| compound | space group | case | theory | remark | result | expt. |
|---|---|---|---|---|---|---|
| RhPtSi | P4/nmm | - | r2SCAN | - | theoretical band gap 0.0 eV | - |
| ordered Cd0.5Zn0.5Sb | Pca2_1 | temperature: 600, bands: hse06, carriers: electrons, doping: 19 | perturbation theory (r²SCAN) | - | electronic permittivity, as AMSET was given it 21.3 | - |
| Ni3CuP8 | P2/m | without spin polarization | r2SCAN | - | energy of formation -0.3 eV/atom | - |
| SnPo | P2_13 | - | r2SCAN | - | net moment 0.0 μB/atom | - |
| Li3SnSb3Te7 | R3 | - | r2SCAN | - | bulk modulus 27 GPa | - |
| CaY2S4(100) surface | Fd-3m | - | r2SCAN | may be polar | surface energy 0.8 J/m2 | - |
| TiGeTe | P4/nmm | - | optB86b-vdW | - | density 6.93 g/cm³; energy above competing phases -12 meV/atom; states at Fermi level 0.16 per eV per atom | - |
| PbBi6O12 | P-1 | - | HSE06 | - | theoretical band gap with spin-orbit coupling 1.73 eV | - |
| Mg3W3Si4O10S6F2 | P-1 | - | r²SCAN+rVV10 | - | shear modulus 39 GPa; Young's modulus 99 GPa | - |
| ScHf2N3 | P6_3mc | - | r2SCAN | - | shear modulus 185 GPa; Young's modulus 446 GPa | - |
| Sn2GeOsS4 | P1 | - | r2SCAN | - | volume 22 Å³/atom | - |
| NbMo2Al | P4_122 | - | r²SCAN, for the best-conducting or the mean polarisation | above a zero of ε1 at 0.45 eV that is too damped to count | energy of the lowest plasmon for the best-conducting or the mean polarisation 20.72 eV | - |
| DyNi4In | F-43m | - | r2SCAN | 4f moments left out | net moment 0.0 μB/atom | - |
| CrSi2-type TaGe2 | - | - | r2SCAN | - | volume 16 Å³/atom | volume = 15.79 Å³/atom (diffraction) |
| CrVON | Pmm2 | - | r2SCAN | - | energy of formation -1.5 eV/atom | - |
| RbCuMg3Te4 | C2/m | - | HSEsol | - | volume 34 Å³/atom | - |